Simulation summary

B2 IrAl(110) slab (Pm-3m), 12.7 Å thick; GGA-PBE; work function Φ: 5.01 eV
MoTa3O8 (Cm); HSE; calculated electronic band gap: 0.00 eV
zinc metastannate (P2/c), Al(Sn) center, dopant: Al, 25%; GGA-PBE (remark: doubtful: the moment doesn't fit the electron count, so bands are partly filled on this k-mesh); total spin moment per cell: 0.875 μ_B; maximum local spin moment: 0.263 μ_B
Na2ReIBr5, sheet; r²SCAN; conduction band minimum below the vacuum level: 4.88 eV
CsKAs2F12 (P-1); GGA-PBEsol; bulk modulus B_0: 10 GPa
TaNbAs2(010) slab (Imm2), 3.4 Å thick; LDA (remark: doubtful: it includes the strain energy of another functional's geometry); surface energy γ: 2.07 J/m²
triarsenic acid (P-1), neutral V(O) center (site 2 of 5), 36-atom supercell, referenced to the pure elements; MACE-MPA-0+D3(BJ) (machine-learned potential); E_f: 3.13 eV
HfZrTaSe6 (P312), sheet, 1L; PBE+D3(BJ); cleaving energy: 0.50 J/m²
Ba2Mg (I4/mcm); GGA-PBEsol; wavenumber of the lowest-lying optical phonon at the Brillouin zone centre (negative if imaginary): 41.48 cm^-1
ThRh3 (Pm-3m), neutral Th-on-Rh antisite, 32-atom cell, Th-rich; r2SCAN+D3(BJ) (remark: doubtful); E_f: -0.13 eV
Zr2As3PS12 (Pm); GGA-PBE; formation energy per atom: -0.52 eV atom⁻¹
InGaS3(010) slab (Cm), 5.8 Å thick; GGA-PBE; surface energy γ: 0.37 J/m²
SnSi3CGe3 (P3m1), neutral Ge(Sn) center, 32-atom supercell, referenced to the pure elements; r²SCAN (remark: doubtful: it includes the strain energy of another functional's geometry); E_f: 0.59 eV
Al2SeS (P-6m2), P(S) center, on 1 of 8 sublattice sites; r2SCAN+D3(BJ); maximum local spin moment: 0.193 μ_B
Pd4SiGe3 (P21/m); GGA-PBE; near-Fermi-level density of states (DOS, window half-width ≈ 0.4 eV): 0.276 states/eV per atom
Ta5V (P2/m); GGA-PBEsol; cell volume per atom: 17.0 Å³/atom
indium(III) bromide (C2/m), sheet, 2-layer stack; HSE06@PBE; valence band maximum below the vacuum level: 8.06 eV
MoSSe (Cm), sheet, 4-layer stack; PBE+D3(BJ); cleaving energy: 0.56 J/m²
Zn3SO2(110) slab (Cmc21), 10.4 Å thick; GGA-PBE; surface energy γ: 0.52 J/m²
Ge5Si (P-3m1), neutral V(Si) center, calculated in a cell of 36 atoms; HSE (remark: doubtful: the moment doesn't fit the electron count, so bands are partly filled on this k-mesh); calculated energy gap between occupied and unoccupied states: 0.000 eV; total spin moment per cell: 2.5 μ_B; maximum local spin moment: 0.218 μ_B
HfSi7C8 (Pm), neutral Si vacancy (site 2 of 7), 32-atom cell, from the pure elements; r2SCAN+rVV10 (remark: doubtful: it includes the strain energy of another functional's geometry); E_f: 5.55 eV
Be3ZnS2Te2 (R3m); vdW-DF-cx (remark: doubtful: it includes the strain energy of another functional's geometry); formation energy per atom: -0.56 eV atom⁻¹
CdHg2Te3(010) slab (Imm2), 20.7 Å thick; AM05 (remark: doubtful: it includes the strain energy of another functional's geometry); surface energy γ: 0.21 J/m²
HfZrCrN3 (P3m1), neutral Cr-on-Zr antisite, 24-atom cell, from the pure elements; SevenNet-l3i5 (machine-learned potential); E_f: 2.37 eV
ZnIn2TeSe3 (Cm); PET-OMat-S (machine-learned potential); Hill-averaged shear modulus G_H: 16.09 GPa; VRH Young's modulus: 40.62 GPa; max. Γ phonon freq. (computed cell): 197.8 cm^-1; ZnIn2Se4–ZnIn2Te4 mixing energy (I-42m endmembers as reference): 5.311 meV atom⁻¹; polycrystalline Poisson's ratio ν (Hill average): 0.262; polycrystalline longitudinal sound velocity: 3.110 km/s
KO3Br(11-20) slab (R3m), 14.8 Å thick; HSE; conduction band minimum below the vacuum level: 1.95 eV
BST50 (Pm), Fe(Ti) center, on 1 of 8 sublattice sites; GGA-PBEsol; total spin moment per cell: 2 μ_B; maximum local spin moment: 1.516 μ_B
ScCdInO4(11-20) slab (R3m), 5.1 Å thick; PET-MAD-S 1.6+D3(BJ) (machine-learned potential); surface energy γ: 1.40 J/m²
hafnium titanate (Pc), neutral V(Hf) center, calculated in a cell of 24 atoms; r²SCAN; total spin moment per cell: 4 μ_B; maximum local spin moment: 0.622 μ_B
L12 AgAu3; r²SCAN; near-Fermi-level density of states (DOS, window half-width ≈ 0.4 eV): 0.271 states/eV per atom
KLaAl8 (C2/m), neutral V(Al) center (site 1 of 4), 30-atom supercell, referenced to the pure elements; PET-OMAD-S (machine-learned potential); E_f: 0.69 eV
orthorhombic tin monoselenide (Pnma), sheet, 3-layer stack; LDA (VWN); calculated electronic band gap: 0.70 eV [measured: SnSe (alpha phase, Pnma): band gap 1.4 eV (few layers, film, 6 layers, 4.2 K, scanning tunneling spectroscopy)]